First-principles data

Y5Te (P4/mmm) was studied in PBEsol, where its atomic volume equals 29.4 A^3/atom. Pd3Ti2 (C2/m) was studied in PBEsol, where its atomic volume equals 14.9 A^3/atom. In the lab, Pd3Ti2 (Cmcm) shows a volume of 15.33 Å³/atom (diffraction). SnGe2S5Te (P1) (in the Hf2SnS5Te lattice) was studied in r2SCAN+D3(BJ), where its mean NN distance equals 2.499 angstrom and its ⟨d_NN⟩ (Ge site, 5-fold coordination) equals 2.485 angstrom. Au10MoCr (C2/m) was studied in HISS, where its net spin moment equals 0.71 μB per atom. Within PBEsol, PtTe2 (P-3m1) (-1.6% biaxial strain in the (0001) plane) (remark: doubtful: it relaxed to a cell whose proportions differ from the given one's by over 8%; without LO-TO splitting) is found to have a highest phonon wavenumber at q = 0 (without LO–TO splitting) of 176 cm^-1. AlYN2 (P3m1) was studied in PET-OMAD-S (machine-learned potential), where its atomic volume equals 14.1 A^3/atom. Within r2SCAN+SOC, ZrVC (C2/m) is found to have a N(E) within ~0.2 eV of E_F of 0.646 states/eV per atom. Within EAM (force field), CoMg4 (I4/m) is found to have an atomic volume of 20.3 A^3/atom. Within r2SCAN, Ag4PdPt (Pmmm) (remark: without LO-TO splitting) is found to have a highest phonon wavenumber at q = 0 (without LO–TO splitting) of 180 cm^-1. InNaGeF6 (P312) was studied in PBEsol, where its K_0 equals 25 GPa. Within rVV10, orthorhombic CuGeO3 (uniaxial strain ∥ [010]: -1%) (remark: not the ground state) is found to have a net spin moment of 0.20 μB per atom. Ge5C3 (R3m) (on the lattice of Si5C3) was studied in rev-vdW-DF2, where its calculated energy band gap equals 0.00 eV.